DFT results

* vacancy-ordered double perovskite Cs2TeBr6: MS-PBEl volume 43 Å³ per atom [lab value: volume 35.85 Å³/atom (diffraction)]
* MgGaF5 (C2/c), -3.6% isotropic strain within the (100) plane: DFT (PBEsol) volume 11 Å³ per atom
* Mn3PtPdNi7 (Pmmm), external pressure of 3 GPa: PET-OMat-S (machine-learned potential) volume 12 Å³ per atom
* Ni5AgCu4Sb2 (Cm): MACE-MPA-0 (machine-learned potential) volume 13 Å³ per atom
* Nb8Sn3AuC4 (Imm2): r2SCAN+SOC volume 16 Å³ per atom
* WS2 (P-6m2), external pressure of 4.5 GPa: r2SCAN+D3(BJ) volume 18 Å³ per atom [lab value: WS2 (R3m) at ambient pressure: volume 17.74 Å³/atom (diffraction)]
* MoP2 (C2/m): hybrid DFT (HSE06) volume 14 Å³ per atom
* In2ZnSiO4 (C2/m): DFT (PBEsol) volume 12 Å³ per atom
* Cd2OSe (P4/nmm): SevenNet-l3i5 (machine-learned potential) volume 20 Å³ per atom
* CO2 (C2/c), external pressure of 3 GPa: r2SCAN+D3(BJ) volume 12 Å³ per atom [lab value: CO2 (Pa-3) at ambient pressure: volume 14.82 Å³/atom (150 K, diffraction)]
* SrCrFeP2 (I-4m2): MS-PBEl volume 18 Å³ per atom
* In4BAs3Sb2 (R3m): DFT (r2SCAN) volume 28 Å³ per atom
* Rh3IrAl4 (P4/mmm): MS2 volume 13 Å³ per atom
* Cd2In3MnS8 (R-3m): SevenNet-l3i5 (machine-learned potential) volume 23 Å³ per atom
* AuAlS2 (I-42d): PET-OMAD-S (machine-learned potential) volume 20 Å³ per atom
* Ru2Ni6Si3Ge (Pm), +0.5% biaxial strain in the (100) plane: DFT (r2SCAN) volume 12 Å³ per atom